Calculated properties

orthorhombic TiVO₄ [Cmmm, #65] was studied in BLYP, where its magnetic moment per atom equals 0.17 μB per atom. TeSe5 [C2] (at 4.5 GPa) was studied in DFT (PBE), where its calculated VBM–CBM gap equals 0.18 eV. Within DFT-LDA, hexagonal La₂Si₃O₉ [P6₃/m, #176] is found to have a hole effective mass (harmonic mean over directions) of 2.634 m_e. Within PBE0@PBE, rhombohedral CaMgSeTe [R3m, #160] is found to have a calculated VBM–CBM gap of 3.28 eV. monoclinic B₂NAs [C2/m, #12] ((001) plane strained biaxially by -1%) was studied in GFN1-xTB (tight binding), where its density of electronic states g(E) within roughly 0.2 eV on either side of the Fermi level equals 0.094 states/eV per atom, its elastic strain energy equals 1.922 meV/atom and its average in-plane stress (tensile positive) equals -3.076 GPa. Within HSE06 hybrid DFT, LaYO2F2 [R3m] is found to have a calculated VBM–CBM gap of 6.18 eV. trigonal Hf₂Pt₃Se₁₀ [P3̄m1, #164] was studied in PBE+D3(BJ), where its theoretical density equals 8.805 g/cc, its mean nearest-neighbor separation equals 2.579 Å, its lattice constant a equals 3.738 Å, its cell parameter along the c axis equals 26.99 Å and its mean distance between the hafnium site and the 6 closest atoms equals 2.674 Å. Within r2SCAN meta-GGA, cubic Cs₂GeF₆ (caesium hexafluorogermanate) [Fm3̄m, #225] is found to have a static dielectric constant ε0 of 5.0. Within DFT (PBEsol), Mg2TiHfO6 [R3] is found to have a c33 of 240.5 GPa, a c44 of 75.39 GPa, an isotropic Poisson ratio (VRH) of 0.283, a longitudinal wave velocity of the polycrystalline aggregate of 6.911 km/s, a polycrystalline shear wave velocity of 3.801 km/s and a Debye temperature from elastic constants of 571.5 K. Within r2SCAN meta-GGA, tetragonal Ca₃LaSi₈ [P4̄m2, #115] is found to have an E_form of -0.48 eV per atom. A sheet of BaSn₃O₄ was studied in PBE+D3 (remark: doubtful), where its calculated Eg (direct) equals 2.409 eV. Experimentally, HfO2 (P21/c) has a formation enthalpy of -1145 kJ/mol (298 K, Barin thermochemical tables). monoclinic hafnium(IV) oxide was studied in RPBE (remark: doubtful: it includes the strain energy of another functional's geometry), where its E_form equals -3.27 eV per atom. Ni2Cu5 [R-3m] (+1.2% biaxial strain in the (0001) plane) was studied in DFT-LDA, where its calculated VBM–CBM gap equals 0.00 eV. Experiment gives Cu2PbO2 (C2/c) a volume of 15.08 Å³/atom (diffraction). monoclinic Cu₂PbO₂ [C2/c, #15] was studied in r2SCAN meta-GGA, where its average volume per atom equals 15.1 A^3/atom. Within DFT (PBEsol), CoPdGe2 [Pmn21] (+1.5% uniaxial strain along [100]) is found to have a density of electronic states g(E) within roughly 0.2 eV on either side of the Fermi level of 0.357 states/eV per atom, an elastic strain energy of 0.442 meV/atom and a uniaxial tensile stress (negative in compression) of 0.799 GPa. Within DFT (PBEsol), monoclinic GeTi₂O₆ [C2, #5] is found to have a theoretical density of 2.851 g/cc, a mean nearest-neighbor separation of 1.771 Å, a lattice constant a of 9.254 Å, a lattice constant b of 5.595 Å, a cell parameter along the c axis of 5.952 Å and a conventional-cell β of 92.34 degrees.